Calculated properties

lanthanum cobalt oxide (space group #8); r2SCANh; band gap by r2SCANh: 2.28 eV; excess of the least direct gap over the band gap by r2SCANh: 0.11 eV; vs measured: LaCoO3 (R-3c): band gap = 0.3 eV (at an unstated temperature, by optical conductivity)
GaMnSr₂O₅ (space group #123); r2SCANh; band gap by r2SCANh: 2.54 eV; excess of the least direct gap over the band gap by r2SCANh: 0.09 eV
Fe₂Mn₂O₅F₃ (space group #38); r2SCANh; band gap by r2SCANh: 1.53 eV; excess of the least direct gap over the band gap by r2SCANh: 0.07 eV
FeMnO₂ (space group #12); r2SCANh; band gap by r2SCANh: 1.58 eV; excess of the least direct gap over the band gap by r2SCANh: 0.04 eV
hematite (iron(III) oxide); r2SCANh; band gap by r2SCANh: 2.87 eV; excess of the least direct gap over the band gap by r2SCANh: 0.01 eV; vs measured: band gap = 2.2 eV (hematite)
CrSrTeO₆ (space group #9); r2SCANh; band gap by r2SCANh: 2.13 eV; excess of the least direct gap over the band gap by r2SCANh: 0.04 eV
VCaLiO₄ (space group #24); r2SCANh; band gap by r2SCANh: 4.88 eV; excess of the least direct gap over the band gap by r2SCANh: 0.05 eV
Rh₂CrFeO₆ (space group #146); r2SCANh; band gap by r2SCANh: 2.02 eV; excess of the least direct gap over the band gap by r2SCANh: 0.14 eV
MnLa₃SrLiO₈ (space group #38); r2SCANh; band gap by r2SCANh: 3.37 eV; excess of the least direct gap over the band gap by r2SCANh: 0.00 eV
FeTlO₃ (space group #62); r2SCANh; band gap by r2SCANh: 1.24 eV; excess of the least direct gap over the band gap by r2SCANh: 0.40 eV
CrAsO4 (space group I41md); r2SCANh; band gap by r2SCANh: 1.63 eV; excess of the least direct gap over the band gap by r2SCANh: 0.66 eV
RuCoSr₂O₆ (space group #12); r2SCANh; band gap by r2SCANh: 1.64 eV; excess of the least direct gap over the band gap by r2SCANh: 0.04 eV
dicalcium cuprate (space group #71); r2SCANh; band gap by r2SCANh: 2.65 eV; excess of the least direct gap over the band gap by r2SCANh: 0.22 eV; vs measured: band gap = 1.7 eV (electron spectroscopy)
lanthanum chromate(V) (space group #180); r2SCANh; band gap by r2SCANh: 1.26 eV; excess of the least direct gap over the band gap by r2SCANh: 0.29 eV
Li2CrO3 (space group C2/c); r2SCANh; band gap by r2SCANh: 2.85 eV; excess of the least direct gap over the band gap by r2SCANh: 0.06 eV
MoFeZnO₄ (space group #74); r2SCANh; band gap by r2SCANh: 1.27 eV; excess of the least direct gap over the band gap by r2SCANh: 0.06 eV